DFT results

Q: What does r²SCAN+U give for Mg2TiO3 (space group Immm)?
A: The formation energy is -2.81 eV atom⁻¹.

Task: estimate the r²SCAN+rVV10 result for Ni3GeS5 (space group Cmcm).
Answer: average volume per atom 17.8 Å³ per atom

Measurements on RbF (Fm-3m) find a band gap of 10.3 eV.
Task: estimate the HSE06 hybrid DFT result for CsCl-type RbF.
Answer: calculated electronic band gap 8.40 eV

Q: What does r²SCAN+rVV10 give for Ni2Cu3Bi3 (space group P3)?
A: The formation energy is 0.04 eV atom⁻¹.

Task: estimate the r²SCAN+U result for Sr2LaCoO5 (space group Pmma).
Answer: average volume per atom 13.9 Å³ per atom

Q: What does r²SCAN+rVV10 give for TiRu2O7 (space group P21/c)?
A: The calculated smallest valence-to-conduction band separation at the same k-point is 0.20 eV.

Q: What does r²SCAN+rVV10 give for In2TeS5 (space group P-1)?
A: The average volume per atom is 24.0 Å³ per atom.

Q: What does r2SCAN meta-GGA give for Ag2NbO3 (space group Pmma)?
A: The density is 6.79 g cm⁻³, the E_compound − E_competing phases is 54 meV atom⁻¹, the cohesive energy is 5.14 eV atom⁻¹ and the electronic DOS g(E_F) is 0.05 per eV per atom.

Q: What does r²SCAN+U give for NaFeAl4O8 (space group P2/m)?
A: The density is 3.83 g cm⁻³ and the E_compound − E_competing phases is 42 meV atom⁻¹.

Task: estimate the HSE06 hybrid DFT result for BeScON (space group P3m1).
Answer: calculated smallest valence-to-conduction band separation at the same k-point 4.84 eV

Q: What does r²SCAN+rVV10 give for Ni2TeS2 (space group P4/mmm) (remark: the magnetic order is undecided)?
A: The maximum local magnetic moment is 0.15 μ_B, the saturation magnetic polarisation J_s is 0.05 T, the Fermi-level spin polarization magnitude is 8 % and the FM stabilisation energy against the most favourable competing order is 1 meV per magnetic atom.

Experiment gives Sc2O3 (Ia-3) a formation enthalpy of -1910.6 kJ/mol.
Q: What does r2SCAN meta-GGA give for Sc2O3 (space group I4/m) (spin polarisation off)?
A: The formation energy is -3.63 eV atom⁻¹.

Task: estimate the r2SCAN meta-GGA result for Ba3IrO6 (space group R-3).
Answer: average volume per atom 17.7 Å³ per atom

Task: estimate the r²SCAN+rVV10 result for AgScMoO5 (space group Cmce).
Answer: magnetic moment 0.00 μ_B/atom

Q: What does r2SCAN meta-GGA give for a (110)-oriented RuO2 surface (space group Pbcn)?
A: The surface energy σ is 1.36 J m⁻².

Q: What does r²SCAN+U give for Mn3FeRe3F21 (space group Cc)?
A: The incompressibility is 22 GPa.

Task: estimate the r2SCAN meta-GGA result for Ni8Pt (space group P-3m1).
Answer: formation energy 0.04 eV atom⁻¹

Task: estimate the r²SCAN+U+rVV10 result for CuFe2O2F4 (space group P42/mnm).
Answer: calculated smallest valence-to-conduction band separation at the same k-point 2.24 eV

Q: What does r²SCAN+rVV10 give for CuMgCrTe3 (space group R3m)?
A: The formation energy is -0.48 eV atom⁻¹.

Task: estimate the r²SCAN+rVV10 result for Y2NiSnSe6 (space group Pnma).
Answer: formation energy -1.25 eV atom⁻¹

Task: estimate the r2SCAN meta-GGA result for WMo2N3 (space group P4/mmm).
Answer: formation energy -0.46 eV atom⁻¹

Task: estimate the r²SCAN+rVV10 result for Sn2SiTe6 (space group P-1).
Answer: formation energy -0.15 eV atom⁻¹

Q: What does r2SCAN meta-GGA give for HfTi2O6 (space group P2/c)?
A: The magnetic moment is 0.00 μ_B/atom.

Q: What does r2SCAN meta-GGA give for Ti2NiGe2 (space group Pm)?
A: The average volume per atom is 15.4 Å³ per atom.